First-principles data

Ra2S [P-3m1], (01-13) surface / r2SCAN+D4 / surface energy: 0.34 J m-2
B12H12Mg [R3] / r²SCAN / mean atomic volume: 8.9 Å3/atom
NbO6Pb2Y [C2/c] / G0W0 with spin-orbit coupling / calculated E_g: 3.65 eV
BaCu2O4 [Pnma] / r²SCAN / Wulff-averaged surface energy: 0.50 J m-2 / dominant facet family's share of the equilibrium crystal shape (ECS) area: 44 % / equilibrium morphology flatness: 1.2 / elongation of the Wulff polyhedron: 3.04 / Wulff crystal sphericity: 0.73 / energy of formation of a 5 nm nanocrystal: -1.332 eV/atom
AgC8CdLi2 [P-6m2] / r²SCAN / density ρ: 3.72 g cm⁻³ / energy of cohesion: 5.65 eV/atom / electronic density of states at the Fermi level N(E_F): 0.257 per eV per atom
Hf6Nb2C7 [Fm-3m] / r²SCAN / mean atomic volume: 12.8 Å3/atom
B3OsRe [Pnnm] / r²SCAN / mean atomic volume: 9.6 Å3/atom
InMn2N [P6_3/mmc] / GGA-PBEsol / calculated E_g: 0.00 eV
double perovskite AlNbO6Sr2 / r²SCAN / mean atomic volume: 11.8 Å3/atom
Al2Te3 [Cc] / derived from HSE06, and from the study of doping limits (r2SCAN+rVV10, against HSE06's band edges) / doping-limit window width: 2.07 eV
InNi2SbSn2 [R-3m] / GGA-PBEsol / mean atomic volume: 19.8 Å3/atom
GaRbS2 [C2/c], Zn-on-Ga substitution (Zn(Ga)) / r2SCAN+rVV10 / acceptor emission bandwidth at RT: 0.52 eV
FeMg6NiO8 [Immm] / r2SCAN+U / magnetic moment: 0.00 μB/atom
CoGeO6Te [P4_2nm] / r2SCAN+U / relative mass loss Δm/m_0 for the first O2 release step: 3.9 %
KNaP2 [P212121] / the study of doping limits (r2SCAN, against HSE06's band edges) / p-type pinning energy relative to the VBM: -0.17 eV / n-type Fermi-level limit below E_C: 0.26 eV / min(n-type doping limit below CBM, p-type doping limit above VBM): -0.17 eV
Au7Li16Na6 [Fm-3m] / r²SCAN / ΔH_f: -0.34 eV/atom
Sc12V8C19 [P2/m] / r²SCAN / ΔH_f: -0.64 eV/atom
GePbSnY [Cmcm], (010) surface / r²SCAN / surface energy: 0.52 J m-2
CsTa3TeSe3S2 [Amm2] / r²SCAN / ΔH_f: -1.12 eV/atom
KSi3P3 [Pbam] / r2SCAN+rVV10 / Wulff-averaged surface energy: 0.69 J m-2 / dominant facet family's share of the equilibrium crystal shape (ECS) area: 43 % / equilibrium morphology flatness: 1.92 / elongation of the Wulff polyhedron: 1.05 / Wulff crystal sphericity: 0.86 / energy of formation of a 5 nm nanocrystal: -0.235 eV/atom
ordered In0.5Ga0.25Al0.25N [R3m] / r2SCAN+rVV10 / bulk elastic modulus: 167 GPa
CuZr [Cmcm], (111) surface / r²SCAN / vacuum work function: 4.09 eV
Cl24Li6NaPb8 [P-1] / HSEsol / magnetic moment: 0.00 μB/atom
AlGa2Ir [P6_3/mmc], (0001) surface / learned potential, on a structure that it relaxed and DFT didn't / adsorption energy of CO predicted by a machine-learned interatomic potential on its own optimized structure, with no DFT optimization: -0.15 eV
half-Heusler GeHfPt [F-43m] / HSE / calculated direct gap E_g^dir: 1.98 eV / calculated band gap including spin-orbit coupling: 1.38 eV
RbNaLiCuTe2 [P3m1] / HSE06+D3 / magnetic moment: 0.00 μB/atom
HfP2S7 [P6_222] / HSE / calculated direct gap E_g^dir: 2.72 eV / calculated band gap including spin-orbit coupling: 2.72 eV / density ρ: 1.10 g cm⁻³ / E_hull (compound itself excluded from the hull): 12 meV per atom
nordenskiöldine (B2CaO6Sn) / r²SCAN / E_hull (compound itself excluded from the hull): -16 meV per atom
AlO3V [R-3], (01-12) surface / r²SCAN / molecular CH4 adsorption energy (DFT, r2SCAN): -0.29 eV
AsGe10Mg16N31Si6 [P1] / r²SCAN / shear elastic modulus: 94 GPa / elastic modulus: 237 GPa
Ba3HgNa2Po2Te2 [R-3m] / r2SCAN+rVV10 / mean atomic volume: 37.5 Å3/atom
BeF4Mg [I4_1/amd] / a hybrid's calculation of manganese's light (HSE06 ΔSCF on r2SCAN+U's structure, scaled to measurement) / emission energy E_em of Mn²⁺: 2.44 eV